{"compound": "CuNpCsS3", "space_group": "Cmcm, #63", "method": "DFT (PBEsol)", "lattice constant a [Å]": 3.924, "lattice constant b [Å]": 15.11, "lattice constant c [Å]": 10.07, "density [g/cm³]": 5.892, "mean distance to the nearest neighbour [Å]": 2.545, "mean distance from Cs to its 13 nearest neighbours [Å]": 3.709, "lab value": "a = 3.964, b = 15.162, c = 10.203 Å (100 K, diffraction, on the paper's own axes)"}
{"compound": "cadmium indium oxide (CdIn2O4)", "space_group": "I4_1/amd, #141", "system": "point defect Tl(Cd), substitution level 1/4", "method": "DFT (r2SCAN)", "remark": "doubtful", "net spin moment of the cell [μB]": 0.111, "largest spin moment on one atom [μB]": 0.019}
{"compound": "Ca6La3Al2GaN3", "space_group": "C2/m", "method": "DFT (PBEsol)", "mean distance from Al to its 12 nearest neighbours [Å]": 3.463, "mean distance from Ga to its 12 nearest neighbours [Å]": 3.456}
{"compound": "Al3P2As", "space_group": "P2_1, #4", "system": "point defect C(P) (site 2 of 2), substitution level 1/16", "method": "DFT (r2SCAN)", "remark": "doubtful", "substitution energy [eV]": 2.62}
{"compound": "MgCaP (100) surface", "space_group": "I4/mmm, #139", "system": "thickness t = 8.2 Å", "method": "DFT-LDA", "remark": "doubtful", "work function [eV]": 3.33}
{"compound": "Au5Pd5Sc2", "space_group": "C2/m, #12", "system": "neutral point defect V(Au) (next to 2 Au, 8 Pd and 2 Sc), vs. pure elements, 36 atoms/cell", "method": "r2SCAN+SOC", "remark": "doubtful: it includes the strain energy of another functional's geometry", "formation energy [eV]": 1.69}
{"compound": "TiWHf2O8", "space_group": "Imm2, #44", "method": "DFT (PBEsol)", "bulk modulus [GPa]": 229}
{"compound": "Ga2PtZr2 (100) surface", "space_group": "P4/mbm, #127", "system": "thickness t = 6.5 Å", "method": "hybrid DFT (HSE06)", "density of states within about 0.2 eV of the Fermi level [states/eV per atom]": 0.593}